Computed values

crystal; symmetry; expt.; theory; remark; result
wolframite-type MnWO4; -; a = 4.823, b = 5.753, c = 4.992 Å (monoclinic wolframite, 1.5 K, diffraction, on the paper's own axes); BLYP; -; "cell length a 4.835 Å; b 5.896 Å; cell length c 5.066 Å; unit cell parameter beta 91.07 °"
Cr2GeC MAX phase; P6_3/mmc; -; LAK; in its own antiferromagnetic order; magnetic moment 0.00 μB per atom
PbAlO(BO3); Pnma; -; HSE06+D3; -; bulk elastic modulus 96 GPa
h-LuMnO3; P6_3cm; -; r2SCAN+D3; -; bulk elastic modulus 180 GPa